DFT results

Sr6Lu17AgO32 [Pm] was studied in HSE06 hybrid DFT, where its calculated smallest valence-to-conduction band separation at the same k-point equals 4.71 eV and its volumetric mass density equals 8.82 g cm⁻³.

Within r2SCAN meta-GGA, InMoF6 [R-3] is found to have a max. atomic moment of 1.73 μB, a μ0M of 0.00 T and an energy gain of the FM state over the most stable alternative spin configuration of -1 meV per magnetic atom.

Within r2SCAN meta-GGA, Ti3Rh3Ga2Si [P-62m] is found to have a formation energy from the elements of -0.82 eV per atom.

antifluorite K2Se [Fm-3m] was studied in r2SCAN+rVV10, where its volume per atom equals 37.0 Å³/atom. Experimentally, K2Se (Fm-3m) has a volume of 37.69 Å³/atom (diffraction).

Within r2SCAN+rVV10, HgAu2Se2 [P41212] (remark: the crystal is unstable) is found to have an energy released on O2 uptake of 2.56 eV per molecule.

Within r2SCAN+U, Ni2P2O7 [P-31m] is found to have a volumetric mass density of 3.75 g cm⁻³. Experiment gives Ni2P2O7 (β, C2/m) a density of 4.1698 g/cm³ (single crystal, 853 K, X-ray density, high-temperature Weissenberg X-ray).

Within GGA-PBE, MgTi2B2N2 [R-3m] is found to have a volume per atom of 9.4 Å³/atom.

Within r2SCAN+U+rVV10, K5Fe3Cl12 [Fmm2] is found to have a max. atomic moment of 3.99 μB, a μ0M of 0.00 T and an energy gain of the FM state over the most stable alternative spin configuration of -90 meV per magnetic atom.

Rb2KAuSe2 [R3m] was studied in HSE06 hybrid DFT, where its calculated band gap equals 2.83 eV.

Within r2SCAN meta-GGA, Ba2LaRuO6 [R-3] is found to have a net spin moment of 0.00 Bohr magnetons per atom.

Within GGA-PBE, DyIr4B4 [P42/n] is found to have a volumetric mass density of 13.97 g cm⁻³, an energy relative to the most stable decomposition products of -48 meV/atom and an electronic DOS g(EF) of 0.27 per eV per atom.

Within r2SCAN meta-GGA, MoPt3 [Pmmn] is found to have a formation energy from the elements of -0.30 eV per atom.

Within r2SCAN+rVV10, manganese(II) oxide [I-4m2] is found to have a formation energy from the elements of -1.94 eV per atom. Experiment gives MnO (Fm-3m) a formation enthalpy of -385.2 kJ/mol (powder, tabulated thermochemical value).

LiCo3Ge2O8 [R-3m] was studied in r2SCAN+U, where its volumetric mass density equals 5.45 g cm⁻³, its energy relative to the most stable decomposition products equals 52 meV/atom and its electronic DOS g(EF) equals 0.18 per eV per atom.

Within r2SCAN meta-GGA, Be4BP [I41/amd] is found to have a net spin moment of 0.00 Bohr magnetons per atom.

CrMoCl4F2 [P4/m] was studied in PBE+U, where its max. atomic moment equals 2.59 μB, its μ0M equals 0.00 T and its energy gain of the FM state over the most stable alternative spin configuration equals -28 meV per magnetic atom.

lutetium oxyiodide [Pmmn] was studied in r2SCAN+rVV10, where its net spin moment equals 0.00 Bohr magnetons per atom.

Within r2SCAN meta-GGA, CeRu4Sb12 [Im-3] is found to have a formation energy from the elements of -0.40 eV per atom.

Li2BaPt2 [P-3m1] was studied in GGA-PBE, where its net spin moment equals 0.00 Bohr magnetons per atom.

Within r2SCAN meta-GGA, MoZn7 [Fm-3m] (ISPIN = 1) is found to have a volume per atom of 14.3 Å³/atom.

SbI3Cl6 [C2/m] (temperature: 300, doping: 20) was studied in a constant relaxation time in r2SCAN with spin-orbit coupling, where its thermopower at room temperature for electron doping of 10²⁰ cm⁻³ within the constant scattering time approximation equals -230 μV/K and its p-type Seebeck coefficient S (CRTA, p = 10²⁰ cm⁻³, T = 300 K) equals 275 μV/K.

inverse spinel Mn2FeO4 [Imma] was studied in r2SCAN meta-GGA, where its calculated band gap equals 0.07 eV.

Within r2SCAN meta-GGA, Tc2OsC [P3m1] is found to have a net spin moment of 0.00 Bohr magnetons per atom.

Within HSEsol, half-Heusler LiZnAs [F-43m] is found to have a volume per atom of 16.9 Å³/atom.

Within r2SCAN meta-GGA, Cu2MgSiS4 [I-4] is found to have a net spin moment of 0.00 Bohr magnetons per atom.

Within r2SCAN+U, LiCuCoF6 [Cmmm] is found to have a calculated smallest valence-to-conduction band separation at the same k-point of 0.63 eV.

Within r2SCAN+rVV10, potassium iodide [P63/mmc] is found to have a volume per atom of 53.8 Å³/atom. Measurements on KI (Fm-3m) find a volume of 43.78 Å³/atom (diffraction).

Within r2SCAN+U, CoFeCl4 [Imma] is found to have a volume per atom of 22.0 Å³/atom.

Ac2BeSiO6 [Fm-3m] was studied in r2SCAN meta-GGA, where its net spin moment equals 0.00 Bohr magnetons per atom.

Within r2SCAN meta-GGA, Ni3ZnGa2 [P-3m1] is found to have a bulk modulus B0 of 174 GPa.

Within GGA-PBE, molybdenum dinitride [P63/mmc] is found to have a volumetric mass density of 7.18 g cm⁻³, an energy relative to the most stable decomposition products of 21 meV/atom and a cohesive energy (E_coh) of 5.92 eV per atom.

scheelite-type sodium cerium molybdate [I-4] was studied in r2SCAN meta-GGA, where its bulk modulus B0 equals 72 GPa.